Compound	Space group	System	Method	Remark	Calculated direct band gap [eV]	measured
scandium tantalate (ScTaO4)	Cmc2_1, #36	(001) biaxial strain, ε = +3%	PBE	-	3.030	-
Zn3HgS4	P3m1	-	r2SCAN	-	1.281	-
Lu2Pb2O7 (lutetium lead oxide)	Fd-3m, #227	-	PBE	-	0.982	-
yttrium tantalate (YTaO4)	P2_1, #4	+1% (010) biaxial strain, out-of-plane dimension fixed	HSE06@PBE	-	5.287	unstrained YTaO4 (C2/c): optical gap 5.0 eV (single crystal, absorption edge from Tauc plots of polarized transmittance)
AlBN2	P3m1	-	LDA	-	5.314	-
cubic cadmium fluoride	-	-	BLYP	-	3.395	smallest direct gap 8.7 eV
Hf2ZrTiO8 (hafnium zirconium titanium oxide)	I-42m, #121	+1.6% uniaxial strain parallel to [100]	HSEsol	-	5.061	-
SiGe	P3m1, #156	-	r2SCAN	-	1.141	-
GeSSe	-	sheet, on the lattice of SnSSe	HSE06	-	1.408	-
Sr3AsSb	Pm-3m, #221	at a pressure of 2 GPa	GW (G0W0 from PBEsol)	-	0.735	-
InScN2 (indium scandium nitride)	Cm, #8	-	r2SCAN0	-	3.463	-
K3RbSeTe4	Imm2	-	PBE	-	0.937	-
Mg4Zn3O7	C2/m	C2/m order with 52% unlike pairs	HSE06@PBE	-	4.210	-
Bi4Sb2Te9	C2/m, #12	-3% uniaxial strain parallel to [010]	B3LYP	-	0.672	-
lanthanum niobate (LaNbO4)	P-4m2, #115	-	GW (G0W0 from PBEsol)	-	3.281	LaNbO4 (monoclinic fergusonite, C2/c): band gap 4.35 eV (powder, UV-vis diffuse reflectance)
KY2CuS4 (potassium yttrium copper sulfide)	Cmcm, #63	(001) biaxial strain, ε = +0.5%	HSE06	-	2.068	-
InGaAl2N4 (indium gallium aluminum nitride)	Pm, #6	ε = +1.5% along [100], all other strain components zero	PBEsol	-	1.501	-
potassium chloride (KCl)	-	-	GW (G0W0 from PBE)	-	8.118	band gap 8.5 eV (NaCl structure, approximate value)
high-temperature clinoenstatite (magnesium metasilicate)	-	+1% (010) biaxial strain, out-of-plane dimension fixed	vdW-DF-cx	-	4.599	unstrained MgSiO3 (enstatite, Pbca): band gap 8.8 eV (300 K, normal-incidence specular reflectance)
Mo2W2Se7Te	Pm, #6	(001) biaxial strain, ε = -1%	GFN1-xTB (tight binding)	-	1.113	-
zirconium disulfide (ZrS2)	Fm-3m, #225	-	r2SCAN	doubtful: the gap is so narrow that the bands may be crossed or inverted	0.165	-
Mg2SnSiN4	I-4	-1.6% uniaxial strain along [001]	LDA	-	2.348	-
Sr6CN2Te	P4/mmm, #123	in the unit cell of Sr6CN2Se	PBE	doubtful: the gap is so narrow that the bands may be crossed or inverted	0.143	-
PdP2	C2/c	+1.5% biaxial strain in the (001) plane	PBE	doubtful	0.844	-
CdHgBr2I2	P-4m2	-	PBE+D3(BJ)	-	1.269	-
sodium lanthanum titanate (NaLaTi2O6)	I-42m, #121	strained +1.5% in shear between [110] and [001]	PBEsol	doubtful: the cells may differ in a second way, such as a distortion that only some of them made, so their differences needn't come from the stated change	2.145	-
cubic lanthanum aluminate	-	-	HSE03	-	4.747	LaAlO3 (R-3c): band gap 5.6 eV (single crystal, optical measurement)
SrPbTi2O6 (strontium lead titanium oxide)	P4/mmm, #123	(001) biaxial strain, ε = +1.5%	mBJ	-	2.865	-
K2Sn2Se5 (potassium tin selenide)	C2/c, #15	-	mBJ+SOC	-	1.801	-
niobium pentoxide (Nb2O5)	Pbam, #55	-	PBEsol	-	2.553	Nb2O5 (orthorhombic, Pbam): band gap 3.5 eV
rock-salt silver chloride	Fm-3m, #225	-0.75% uniaxial strain parallel to [110]	PBEsol	-	3.028	unstrained AgCl (Fm-3m): smallest direct gap 5.15 eV (single crystal, direct transition at zone centre)
WMo3Se8 (tungsten molybdenum selenide)	Imm2, #44	(010) biaxial strain, ε = +1.6%	optB88-vdW	-	1.273	-